According to r2SCANh, rock salt EuS (remark: without LO-TO splitting) has a top zone-centre optical mode of 179 1/cm. Measurements on EuS (Fm-3m) find a zone-centre TO phonon of 178.4 cm⁻¹ (cubic, IR measurement).
According to vdW-DF-cx, K3GdF6 [P2_1/c] (remark: without LO-TO splitting) has a top zone-centre optical mode of 448 1/cm.
According to r2SCAN0, diamond (C) (remark: without LO-TO splitting) has a top zone-centre optical mode of 1390 1/cm. Measurements on it find a highest zone-centre phonon of 1332 cm⁻¹ (diamond, single crystal, T2g, Raman).
At the DFT (PBE) level, CsCl-type CsBr [Pm-3m] (remark: without LO-TO splitting) shows a top zone-centre optical mode of 55 1/cm. Experimentally, CsBr (Pm-3m) has a highest zone-centre phonon of 76.39 cm⁻¹ (measured phonon dispersion).
According to DFT (PBE), fluorite CaF2 (remark: without LO-TO splitting) has a top zone-centre optical mode of 306 1/cm. As measured, it has a highest zone-centre phonon of 323 cm⁻¹ (fluorite, single crystal, 300 K, Raman spectroscopy).
At the r2SCANh level, zinc blende AlAs (remark: without LO-TO splitting) shows a top zone-centre optical mode of 361 1/cm. As measured, it has a highest zone-centre phonon of 363 cm⁻¹ (zinc blende, Raman).
At the BLYP level, AlN [F-43m] (remark: without LO-TO splitting) shows a top zone-centre optical mode of 623 1/cm. In experiments on AlN (F-43m), the highest zone-centre phonon is 646 cm⁻¹ (film, infrared spectroscopic ellipsometry).
According to LAK, rock salt SnTe (remark: negative for an imaginary frequency, so the structure is unstable in this method; without LO-TO splitting) has a top zone-centre optical mode of -104 1/cm. When it is measured, the zone-centre TO phonon is 3.2 meV (rock salt, 4 K).
According to DFT (PBEsol), FePS3 [C2/m] (remark: without LO-TO splitting) has a top zone-centre optical mode of 504 1/cm. As measured, FePS3 (C2/m) has a highest zone-centre phonon of 580 cm⁻¹ (at room temperature, by Raman scattering, on a single crystal).
At the SCAN level, pyrochlore Y2Ti2O7 [Fd-3m] (remark: without LO-TO splitting) shows a top zone-centre optical mode of 788 1/cm.
At the PBEsol, harmonic, on the crystal relaxed again in that level, wolframite-type MnWO4 (remark: without LO-TO splitting) shows a top zone-centre optical mode of 779 1/cm. Measurements on it find a highest zone-centre phonon of 885 cm⁻¹ (Raman and IR spectroscopy).
At the DFT (PBEsol) level, Ti2InC [P63/mmc] (remark: without LO-TO splitting) shows a top zone-centre optical mode of 651 1/cm.